A two-dimensional structure of SnMgO2 was studied in WC, where its calculated Eg equals 2.75 eV.

ilmenite MgSnO3(11-20) surface (5.3 Å film) was studied in PBEsol, where its calculated Eg equals 2.08 eV. When MgSnO3 (phase not stated) is measured, the optical gap is 3.38 eV (film, direct allowed, spray-deposited from 1:1 Mg:Sn solution, annealed at 500 C, Tauc plot).

Within PBEsol, orthorhombic TiSnS4(110) surface (Imma) (5.1 Å film) is found to have a calculated Eg of 0.57 eV.

Within HSE06@PBE, rhombohedral Sb2Se2Te (R3m) (remark: doubtful: the step to a band edge, which was taken from another method's bands, may not hold here) is found to have a calculated Eg of 0.21 eV.

tetragonal In2GaP3(100) surface (I-4m2) (6.1 Å film) was studied in HSE06@PBE, where its calculated Eg equals 1.01 eV.

Within PBEsol, orthorhombic IrPtSi2(010) surface (Pmc2_1) (6.0 Å film) is found to have a calculated Eg of 0.00 eV.

The (111) surface of Al3Zn (Pm-3m) (7.0 Å film) was studied in PBEsol, where its calculated Eg equals 0.00 eV.

Within HSE06@PBE, orthorhombic Ga2AlP3(100) surface (Imm2) (5.8 Å film) is found to have a calculated Eg of 1.09 eV.

The (0001) surface of SnAl2 (P6222) (13.0 Å film) was studied in PBE+D3(BJ), where its calculated Eg equals 0.00 eV.

wurtzite ZnTe(10-10) surface (11.1 Å film) was studied in HSE06@PBE, where its calculated Eg equals 2.56 eV. In experiments on ZnTe (P63mc), the band gap is 2.3 eV (nanostructure, micro-photoluminescence of single nanowires at room temperature).

trigonal Hg2ZnS2Se(11-20) surface (P3m1) (6.2 Å film) was studied in PBE, where its calculated Eg equals 1.15 eV.

tetragonal Fe6AlAsN2 (I-42m) was studied in HSEsol, where its calculated Eg equals 0.00 eV.

Within HSE06, cubic PbCl2(110) surface (Fm-3m) (9.8 Å film) is found to have a calculated Eg of 4.50 eV. As measured, bulk PbCl2 (orthorhombic, Pnma) has a band gap of 4.88 eV (298 K).

A two-dimensional structure of orthorhombic ordered GeS0.5Se0.5 (Pmc2_1) (2 layers) was studied in HSE06@PBE, where its calculated Eg equals 1.68 eV. Experiment gives bulk GeS0.5Se0.5 (alloy, Pnma) a band gap of 1.38 eV (polarised absorption and photoreflectance).

The (001) surface of stishovite (SiO2) (5.4 Å film) was studied in HSE06@PBE, where its calculated Eg equals 6.03 eV. Measurements on bulk SiO2 (P42/mnm) find an optical gap of 8.75 eV (single crystal, 290 K, optical absorption threshold).

Within HSE06, YLuSc2O6 (R3) is found to have a calculated Eg of 6.25 eV.